1. YHSe in P4/nmm, #129: r²SCAN energy of formation -1.56 eV per atom
2. Y₂Mn₂GaSi in P4mm, #99: r²SCAN energy of formation -0.59 eV per atom
3. K₆MoO₃(SO₄)F₄ in P3m1, #156: r²SCAN energy of formation -2.44 eV per atom
4. Mn₂Ni₃Ge in I4/mmm, #139: PBE energy of formation -0.17 eV per atom
5. La2Cu3Ni2O8 in I4/mmm: r²SCAN energy of formation -1.76 eV per atom
6. Mn₆NiGaSn in P3m1, #156: r²SCAN energy of formation -0.12 eV per atom
7. CaMn₂Si₂ in I4/mmm, #139: r²SCAN energy of formation -0.49 eV per atom
8. KBa₄Sb₃O in I4/mcm, #140: r²SCAN+rVV10 energy of formation -1.58 eV per atom
9. Fe₃AlO₆ in R32, #155: r²SCAN+U energy of formation -2.10 eV per atom
10. Na₂Mn₈O₉ in I4̄m2, #119: r²SCAN energy of formation -1.76 eV per atom
11. LaMn2Si2 in I4/mmm: r²SCAN energy of formation -0.63 eV per atom
12. CsCl-type HfOs: r²SCAN energy of formation -0.77 eV per atom [experiment: formation enthalpy -93.4 kJ/mol]
13. Cr2O in C222: r²SCAN energy of formation -1.13 eV per atom
14. Cu₂Ni₅O₈ in Immm, #71: r²SCAN energy of formation -1.00 eV per atom
15. monoclinic dilithium carbonate: r²SCAN energy of formation -2.02 eV per atom [experiment: formation enthalpy -1215.9 kJ/mol (298 K)]
16. LaMnFeO₆ in P312, #149: r²SCAN energy of formation -2.29 eV per atom
17. orthorhombic MnP in Pnma: r²SCAN energy of formation -0.56 eV per atom [experiment: formation enthalpy -113 kJ/mol]
18. Co2FeSi in Fm-3m: r²SCAN energy of formation -0.42 eV per atom [experiment: formation enthalpy -154 kJ/mol, or -0.398 eV/atom (powder, 298 K, high-temperature direct synthesis calorimetry)]
19. Mn3Co13Be2Si2 in P4/mmm: r²SCAN energy of formation -0.19 eV per atom
20. SrGeO₄H₂ in I4̄2d, #122: r²SCAN energy of formation -1.97 eV per atom
21. La2Co15Br2 in P-3: r²SCAN energy of formation -0.29 eV per atom
22. Mn₄Co₇Si₄ in P4̄3m, #215: r²SCAN energy of formation -0.41 eV per atom
23. YFe₂B₂ in I4/mmm, #139: r²SCAN energy of formation -0.34 eV per atom
24. Mg2NiCo2Se5 in P-4m2: r²SCAN energy of formation -0.72 eV per atom
25. rubidium trichloromanganate in Pm3̄m, #221: r²SCAN+U energy of formation -1.92 eV per atom [experiment: RbMnCl3 (hexagonal, hexagonal BaTiO3 type, P63/mmc): formation enthalpy -224.7 kcal/mol (298 K, solution calorimetry)]
26. Mn6Co4Al5 in I4/mmm: r²SCAN energy of formation -0.32 eV per atom
27. CsCl-type VMn: PBEsol energy of formation -0.29 eV per atom
28. B20 manganese silicide in P2₁3, #198: r²SCAN energy of formation -0.33 eV per atom [experiment: formation enthalpy -60.2 kJ/mol]
29. Be2CoS3 in I-4m2: r²SCAN energy of formation -0.95 eV per atom
30. MnNiAs in F4̄3m, #216: r²SCAN energy of formation -0.41 eV per atom
31. MnTi2Cl6 in C2/c: r²SCAN+U energy of formation -1.73 eV per atom
32. Mn₂IrTe in P4/nmm, #129: r²SCAN energy of formation -0.45 eV per atom